Calculated properties

Within r²SCAN, the (001) facet of orthorhombic ScPdSi [Pnma, orthorhombic] (14.9 Å thick film) is found to have a calculated E_g of 0.00 eV. Experimentally, bulk ScPdSi (Pnma) has a band gap of 0 eV (a metal, no gap).